PBE+D3(BJ) gives ordered InTe₀.₂₅Se₀.₆₂₅S₀.₁₂₅ (space group P3m1) a calculated smallest direct gap of 0.238 eV.

DFT (PBEsol) predicts that a free-standing 2D crystal of ordered W₀.₅Mo₀.₅Te₂ (+0.8% in-plane biaxial strain) has a calculated smallest direct gap of 1.113 eV.

HSE06@PBE predicts that zinc-blende AlAs has a calculated smallest direct gap of 2.532 eV. In the lab, it shows a smallest direct gap of 3.03 eV (zinc blende, 300 K).

r2SCAN+rVV10 predicts that GeSn3S3Se5 (space group P3m1) has a calculated smallest direct gap of 0.718 eV.

HSEsol predicts that Sc2InN3 (space group Immm) (at 2 GPa) has a calculated smallest direct gap of 2.810 eV.

DFT (PBE) gives Ta₂O₅ (space group I4/mmm) a calculated smallest direct gap of 1.709 eV. Measurements on Ta2O5 (Amm2) find a band gap of 4.0 eV (powder, diffuse reflectance).

RPBE predicts that LaYAl₂O₆ (space group R32) (uniaxial [0001] strain of -0.5%) has a calculated smallest direct gap of 4.631 eV.

DFT (PBEsol) predicts that a free-standing 2D crystal of LiBiCl₄ (+1.5% in-plane biaxial strain) has a calculated smallest direct gap of 2.986 eV.

PBE0 gives zinc-blende SiGe (space group F-43m) (+0.5% biaxial strain in the (001) plane) a calculated smallest direct gap of 3.301 eV.

HSEsol+SOC gives ordered Sc₀.₅Ga₀.₅N (space group R3̄m) a calculated smallest direct gap of 3.964 eV.

DFT (PBEsol) gives CdSnO₃ (space group C2/m) (+2% (010) biaxial strain, out-of-plane dimension fixed) a calculated smallest direct gap of 0.274 eV. In experiments on unstrained CdSnO3 (Pnma), the band gap is 3.0 eV (powder).

HSE06@PBE gives ordered Mg₀.₅Zn₀.₅O (space group R3m) (+3% (0001) biaxial strain, out-of-plane dimension fixed) a calculated smallest direct gap of 3.143 eV. Experimentally, Mg0.5Zn0.5O (alloy, P63mc) has a band gap of 4.5 eV (film).

AM05 gives KAgO (space group I4/mmm) (+4.5% [110]/[001] shear strain) a calculated smallest direct gap of 1.684 eV.

DFT (PBE) predicts that ordered Si₀.₅Ge₀.₃₇₅Sn₀.₁₂₅ (space group Cm) has a calculated smallest direct gap of 0.152 eV.

rev-vdW-DF2 gives MgGeO₂ (space group Cm) (at 2 GPa) a calculated smallest direct gap of 1.890 eV.

PBEsol+U predicts that Li2TaVO6 (space group R3) has a calculated smallest direct gap of 2.624 eV.

r2SCAN meta-GGA predicts that baddeleyite-type TiO2 (space group P21/c) has a calculated smallest direct gap of 2.777 eV. As measured, TiO2 (anatase, I41/amd) has a smallest direct gap of 3.98 eV (experiment quoted from earlier work).

PBE0@PBE gives MgZn₅O₆ (space group P3m1) ((0001) plane strained biaxially by +1%) a calculated smallest direct gap of 3.423 eV.

PBE0@PBE gives Cs₂RbF₃ (space group I4/mmm) (+2.4% (110) biaxial strain, out-of-plane dimension fixed) a calculated smallest direct gap of 7.922 eV.

HSE06@PBE predicts that SnCdZn₂O₄ (space group Pm) has a calculated smallest direct gap of 1.951 eV.

DFT-LDA predicts that diamond (C) ((001) plane strained biaxially by -2%) has a calculated smallest direct gap of 5.499 eV. As measured, unstrained C (diamond, Fd-3m) has a smallest direct gap of 7.3 eV.

HSE06@PBE predicts that ilmenite-type ZnSnO₃ has a calculated smallest direct gap of 3.345 eV. Measurements on it find a band gap of 3.7 eV (powder, optical absorption).

DFT-LDA gives ordered GaTe₀.₂₅Se₀.₅S₀.₂₅ (space group R3m) a calculated smallest direct gap of 0.236 eV.

HSE06 hybrid DFT predicts that ordered PbZr₀.₅Ti₀.₅O₃ (space group P4/mmm) (at 7.5 GPa) has a calculated smallest direct gap of 2.819 eV.